Formula	Space group	Case	Functional	Result	measured
Ni3PdGe2Si2	Pm	Bi dopant on a Ge site (BiGe) (next to 2 Ge, 4 Ni and 2 Pd), Bi doping level: 25%	r²SCAN	density of states within about 0.4 eV of the Fermi level 0.334 states/eV per atom	-
TiNiSi-type CoMnSi	-	-	PBEsol	density of states within about 0.4 eV of the Fermi level 0.736 states/eV per atom; spin polarisation near the Fermi level -17.90 %; largest spin moment on one atom 2.651 μB	ordered moment 2.6 μB (for Mn, 4.2 K, neutron diffraction)
HgAc4LiGe2	R-3m	-	WC	density of states within about 0.4 eV of the Fermi level 0.894 states/eV per atom	-
delta′-NbN	-	P dopant on a N site (PN), P doping level: 25%	r²SCAN	density of states within about 0.4 eV of the Fermi level 0.328 states/eV per atom	-
α-Sn	Fd-3m	neutral O interstitial, 32-atom cell	PBEsol	density of states within about 0.4 eV of the Fermi level 0.083 states/eV per atom	-
ZrGeSi	F222	-	r²SCAN	density of states within about 0.4 eV of the Fermi level 0.323 states/eV per atom	-
HfZrCN	R3m	neutral H interstitial, 28-atom cell	LDA	density of states within about 0.4 eV of the Fermi level 0.229 states/eV per atom	-
Co2Zr	Fd-3m	Mo dopant on a Co site (MoCo), Mo doping level: 25%	PBE	density of states within about 0.4 eV of the Fermi level 1.079 states/eV per atom	-
PbHgTi4C2	P-6m2	-	PBE	density of states within about 0.4 eV of the Fermi level 0.508 states/eV per atom	-
θ-CuAl2	-	neutral N at an interstitial site (N_i), 24-site supercell	rSCAN	density of states within about 0.4 eV of the Fermi level 0.294 states/eV per atom	-
TiWAl6	C2/m	-	r²SCAN	density of states within about 0.4 eV of the Fermi level 0.240 states/eV per atom	-
WTaGeSi3	Amm2	Zn dopant on a Si site (ZnSi) (next to 5 Si, 2 Ta and 3 W), 1 in every 18 substituted	PBEsol	density of states within about 0.4 eV of the Fermi level 0.287 states/eV per atom	-